Computed values

Pb6S2SeTe3 [#47]
functional: PET-OMat-S (machine-learned potential)
remark: without LO-TO splitting
highest-frequency Γ mode without LO–TO splitting: 173 cm-1

Mo3Co3Ag2 [Pmm2]
functional: EAM (force field)
remark: without LO-TO splitting
highest-frequency Γ mode without LO–TO splitting: 313 cm-1

XeF4 (xenon(IV) fluoride) [#87], pressurized to 2 GPa
functional: PBEsol+D3(BJ)
remark: without LO-TO splitting
highest-frequency Γ mode without LO–TO splitting: 528 cm-1

CsPF4 [#5]
functional: PET-MAD-S 1.6 (machine-learned potential)
remark: without LO-TO splitting
highest-frequency Γ mode without LO–TO splitting: 764 cm-1

Hg2Cd2STe3 [#156]
functional: SevenNet-0 (machine-learned potential)
remark: without LO-TO splitting
highest-frequency Γ mode without LO–TO splitting: 230 cm-1

KNiCl3 (potassium trichloronickelate(II)) [#221]
functional: DFT (PBEsol)
remark: not the ground state; doubtful; without LO-TO splitting
highest-frequency Γ mode without LO–TO splitting: 271 cm-1

CaSrNI [#166]
functional: DFT (PBEsol)
remark: without LO-TO splitting
highest-frequency Γ mode without LO–TO splitting: 437 cm-1

Al2Ni4ZrSc [#187]
functional: SevenNet-l3i5 (machine-learned potential)
remark: without LO-TO splitting
highest-frequency Γ mode without LO–TO splitting: 322 cm-1

Ta5Mn3 [#123]
functional: MACE-MPA-0 (machine-learned potential)
remark: without LO-TO splitting
highest-frequency Γ mode without LO–TO splitting: 250 cm-1

SiGe [#187], (10-10) biaxial strain, ε∥ = +1.5%, ε⊥ = 0
functional: Tersoff (force field)
remark: without LO-TO splitting
highest-frequency Γ mode without LO–TO splitting: 480 cm-1
experiment: Si0.5Ge0.5 (diamond-type random alloy, Fd-3m): highest zone-centre phonon = 490 cm⁻¹ (film, 300 K, Raman scattering)

Nb3VSe10 [Pm]
functional: PET-MAD-S 1.6+D3(BJ) (machine-learned potential)
remark: without LO-TO splitting
highest-frequency Γ mode without LO–TO splitting: 333 cm-1

Cd3SeTe2 [I4/mmm]
functional: DFT (PBEsol)
remark: without LO-TO splitting
highest-frequency Γ mode without LO–TO splitting: 134 cm-1

CrTl2F6 [#164]
functional: DFT (PBEsol)
remark: without LO-TO splitting
highest-frequency Γ mode without LO–TO splitting: 568 cm-1

WLi8Se3O16 [#3]
functional: DFT (PBEsol)
remark: without LO-TO splitting
highest-frequency Γ mode without LO–TO splitting: 895 cm-1

Co3Fe [#139]
functional: DFT (PBEsol)
remark: without LO-TO splitting
highest-frequency Γ mode without LO–TO splitting: 310 cm-1

Re3V4 [#139]
functional: PET-OMAD-S (machine-learned potential)
remark: without LO-TO splitting
highest-frequency Γ mode without LO–TO splitting: 329 cm-1